Mg5ZnO6 [P-6m2], +1% biaxial strain in the (11-20) plane / rigid-ion Morse (force field) / strain energy 1.012 meV per atom / average in-plane stress (tensile positive) 1.454 GPa
CdPb3S4 [R3m, rhombohedral], at a pressure of 0.5 GPa / r2SCAN+rVV10 / theoretical direct band gap 1.530 eV
chalcopyrite AgGaSe2 [I-42d] / PET-MAD-S 1.6 (machine-learned potential) (remark: without LO-TO splitting) / top zone-centre optical mode 232 cm⁻¹; vs measured: highest zone-centre phonon 254.8 cm⁻¹ (Raman scattering)
RaAl2Br6 [R3, rhombohedral] / rVV10 (remark: without LO-TO splitting) / top zone-centre optical mode 437 cm⁻¹
In2S3 [Imm2] / PBEsol on HSE06 bands + SOC / directionally averaged electron mobility at 300 K 165.7 cm²/Vs / electron mobility along the stress direction at 300 K 142.8 cm²/Vs / mean electron mobility transverse to the applied stress at 300 K 177.1 cm²/Vs; vs measured: In2S3 (β, I41/amd): electron mobility 17.6 cm²/(V s) (298 K, n-type, highest reported value)
RbZnP [P-6m2, hexagonal] / DFT-r2SCAN / average volume per atom 26.1 Å3/atom
TiZrC [R-3m, rhombohedral] / SevenNet-0 (machine-learned potential) / formation energy -0.64 eV atom⁻¹
Pd2AgSn2 [P3m1] / DFT-r2SCAN / phonon contribution to the basal-plane electrical resistivity at 300 K 13.48 μΩ-cm / phonon-induced electrical resistivity in the c direction at 300 K 27.24 μΩ-cm / λ 0.361 / electronic mean free path at T = 300 K 9.880 nm
Li2BaAsP [I4mm, tetragonal] / DFT-PBEsol / softest optical mode frequency at q = 0 (negative if unstable) 87.26 cm⁻¹ / directionally averaged lattice thermal conductivity κL at 300 K 4.529 W m⁻¹ K⁻¹ / lattice thermal conductivity perpendicular to the c axis at 300 K 4.936 W m⁻¹ K⁻¹ / phonon thermal conductivity along the c-axis at 300 K 3.715 W m⁻¹ K⁻¹ / lattice thermal conductivity (κxx + κyy + κzz)/3 at 300 K with one isotope per element 4.621 W m⁻¹ K⁻¹
hexagonal close-packed titanium / DFT-r2SCAN / average volume per atom 17.3 Å3/atom; vs measured: volume 17.66 Å³/atom (diffraction)
Nb4Mo3Ir [Pmmm, orthorhombic] / DFT-r2SCAN / ρ_calc 10.69 g/cc / mean nearest-neighbour distance 2.758 Å / unit-cell edge length a 3.225 Å / b-axis length 4.540 Å / c 9.039 Å / mean distance between the iridium site and the 8 closest atoms 2.787 Å
Ti3Ge [I4/mmm, tetragonal] / DFT-PBEsol / D(E) averaged from about 0.2 eV below to about 0.2 eV above EF 0.958 states/eV per atom / Fermi velocity averaged over the Fermi surface 2.564 10⁵ m/s / G_VRH 67.65 GPa / polycrystalline Young's modulus (Hill) 173.9 GPa / elastic constant C11 184.3 GPa / elastic constant C12 137.0 GPa
Cd5HgS6 [P31m, trigonal] / Stillinger-Weber (force field) / average volume per atom 24.9 Å3/atom
HfSn3O8 [C2/m] / PET-OMAD-S (machine-learned potential) / average volume per atom 12.2 Å3/atom
InGa2Sb3 [Cmc2_1, orthorhombic] / DFT-PBEsol / vt (polycrystal) 2.153 km s⁻¹ / θD^el 228.5 K
CrPd3 [Pm-3m, cubic], using the CrRh3 cell parameters / rVV10+SOC / total magnetic moment per atom 0.61 Bohr magnetons per atom
Pt2AuMg3 [P4/mmm], at 3 GPa / r2SCAN+SOC / average volume per atom 15.7 Å3/atom
PdPtAuCu2 [Cm, monoclinic], at a pressure of 2.5 GPa / DFT-HSE06 / D(E) averaged from about 0.2 eV below to about 0.2 eV above EF 0.256 states/eV per atom
TiNbAgAl5 [P4/mmm, tetragonal] / PET-OMat-S (machine-learned potential) / compression modulus 112 GPa
TaWRu4Rh2 [P4/mmm, tetragonal] / DFT-PBEsol / compression modulus 315 GPa
lead zirconium oxide [P2_1/m, monoclinic], at a pressure of 8 GPa / DD-RSH-CAM / theoretical E_gap 4.28 eV
magnesium tetraphosphide [P2_1/c, monoclinic], at a pressure of 2.5 GPa / DFT-HSE06 / theoretical direct band gap 1.228 eV
LaBr2I [R-3m] / DD-RSH-CAM / theoretical E_gap 4.04 eV
HgZn2S3 [R3m, rhombohedral] / MACE-MPA-0 (machine-learned potential) / compression modulus 61 GPa
Cd2ZnTe3 [P3m1, trigonal] / DFT-HSE06 (remark: without LO-TO splitting) / top zone-centre optical mode 178 cm⁻¹
V2Zn3 [P-1] / HISS / total magnetic moment per atom 0.44 Bohr magnetons per atom
SbI3Br2Cl6 [P-1], at 1.5 GPa / rVV10 / softest optical mode frequency at q = 0 (negative if unstable) 44.97 cm⁻¹
Ge3N4 [P31c], +1.2% biaxial strain in the (11-20) plane / HSEsol / theoretical direct band gap 3.705 eV
CaLaAg2As2 [P-3m1, trigonal] / DFT-PBEsol / formation energy -0.80 eV atom⁻¹
W2Al [I4/mcm, tetragonal] / DFT-HSE06 / elastic constant C33 431.1 GPa / elastic constant C44 128.6 GPa / Poisson's ratio νH in the Hill approximation 0.291 / longitudinal wave velocity of the polycrystalline aggregate 5.430 km s⁻¹ / vt (polycrystal) 2.950 km s⁻¹ / θD^el 396.0 K
TiVSi [P4/nmm] / DFT-PBEsol / softest optical mode frequency at q = 0 (negative if unstable) 164.8 cm⁻¹
Y3CoZn2 [P4/mmm, tetragonal] / DFT-HSE06 / vt (polycrystal) 2.678 km s⁻¹ / θD^el 313.8 K